- cubic ordered CsBr0.75Cl0.25 (Im-3m, No. 229): PET-OMat-S (machine-learned potential) bulk modulus K 13 GPa
- monoclinic SnSi2Ge3 (Cm, No. 8): HSE03 theoretical widest band gap in the vicinity of the Fermi level 0.783 eV, theoretical E_gap (HOMO-LUMO) 0.783 eV
- orthorhombic Mg3B2O6 (Pnnm, No. 58): MACE-MPA-0 (machine-learned potential) mean atomic volume 9.6 A^3/atom; vs measured: volume = 9.29 Å³/atom (diffraction)
- MgBe4SSe4 (Imm2), Sb substituting for S, 1 in 5: r2SCAN+D3(BJ) cell spin magnetic moment 1 μ_B, largest on-site spin moment 0.295 μ_B
- rhombohedral BiSbSe3 (R3m, No. 160), 2D form, 3 ML: r2SCAN+D3(BJ) theoretical smallest direct gap 0.414 eV
- GaCCl (P-3m1), sheet, 1 layer: optB88-vdW theoretical energy band gap 0.00 eV
- fcc iridium(1 1 0) surface (Fm-3m, No. 225), 5.5 Å thick film: DFT (LDA) theoretical energy band gap 0.00 eV; vs measured: bulk Ir (fcc, Fm-3m): band gap = 0 eV (a metal, no gap)
- ordered SnSe1.5S0.5, Ga_Sn (next to 6 Se) in a sheet, sublattice concentration 1/12: DFT-PBEsol largest on-site spin moment 0.076 μ_B
- α′-Ag3In (Pm-3m), (111) surface, 9.8 Å film: BLYP (remark: doubtful: it includes the strain energy of another functional's geometry) surface formation energy 0.13 J/m²
- hexagonal Ti6BSi2 (P-62m, No. 189): DFT-PBE length of lattice vector a 6.789 angstrom, length of lattice vector c 3.315 angstrom, mass per unit volume 4.445 g/cm3, mean distance to the closest neighbouring atom 2.503 angstrom, mean separation ⟨d⟩ between boron and its 6 closest neighbors 2.318 angstrom; vs measured: a = 6.803, c = 3.337 Å (polycrystal, 295 K, X-ray diffraction)
- SnGe (F-43m), (110) surface, 4.3 Å film, hydrogen-capped: DFT-PBEsol electron affinity χ 3.38 eV
- α-cadmium sulfate(1 0 0) surface (Pmn21, No. 31), 16.3 Å thick film: r2SCAN+D3(BJ) surface formation energy 0.62 J/m²
- BiSbSeTe2, Sn_Sb in a sheet, sublattice concentration 1/4: LAK largest on-site spin moment 0.172 μ_B
- WMoN2 (P3m1), (11-20) surface, 8.7 Å film: DFT-PBE work function φ 3.91 eV
- zinc-blende InP (F-43m), (110) surface, 10.4 Å film: DFT-PBE theoretical energy band gap 1.05 eV; vs measured: bulk InP (F-43m): band gap = 1.35 eV (300 K)
- trigonal TiPBr (P3m1, No. 156): rVV10 theoretical energy band gap 1.21 eV